TlCdInCl6 (space group P312); PET-MAD-S 1.6 (machine-learned potential); average volume per atom 30.8 Å³ per atom
potassium lanthanum telluride (KLaTe$_2$) (space group R3m); PET-MAD-S 1.6 (machine-learned potential); average volume per atom 39.6 Å³ per atom; vs experiment: KLaTe2 (R-3m): volume 38.36 Å³/atom (diffraction)
TiNi$_2$ intermetallic (space group Fd-3m), uniaxial strain ε = +1.6% along [001]; PET-OMAD-S (machine-learned potential); average volume per atom 12.2 Å³ per atom
rubidium yttrium sulfide (RbYS$_2$) (space group P-3m1); sX-LDA; average volume per atom 26.4 Å³ per atom; vs experiment: RbYS2 (R-3m): volume 26.95 Å³/atom (302 K, diffraction)
Pd$_2$SiGeS$_8$ (space group P-1); DFT-LDA (remark: doubtful: the gap is so narrow that the bands may be inverted); conduction-band effective mass 0.45 m0
indium gallium aluminum antimonide (InGa$_3$Al$_2$Sb$_6$) (space group Pmm2); PET-OMAD-S (machine-learned potential) (remark: without LO-TO splitting); highest optical phonon frequency at Γ 319 1/cm
BaCdCu2P2 (space group P-3m1); PET-OMat-S (machine-learned potential); elastic tensor component C$_{44}$ 19.22 GPa; ν$_H$ 0.352; longitudinal sound velocity v$_l$ (polycrystalline) 4.029 km s⁻¹; shear sound speed (polycrystalline) 1.924 km s⁻¹; Debye temperature Θ$_D$ from the average sound velocity 238.3 K
aluminium oxide (space group R-3); r²SCAN; ε(0) 9.1; vs experiment: Al2O3 (phase not stated): static permittivity 9
tantalum niobium nitride (TaNbN$_2$) (space group P31m); vdW-DF-cx; formation energy per atom -1.33 eV atom⁻¹
Sn$_2$SiS$_2$Se$_4$ (space group P3m1); PET-OMAD-S+D3(BJ) (machine-learned potential) (remark: without LO-TO splitting); highest optical phonon frequency at Γ 448 1/cm
lithium tantalum osmium germanide (LiTaOsGe) (space group F-43m); HSE; computed lowest direct bandgap 2.261 eV
VAg intermetallic (space group Pmma); optB88-vdW; density of states within about 0.2 eV of the Fermi energy 0.951 states/eV per atom; average band velocity magnitude at E$_F$ 2.770 10⁵ m/s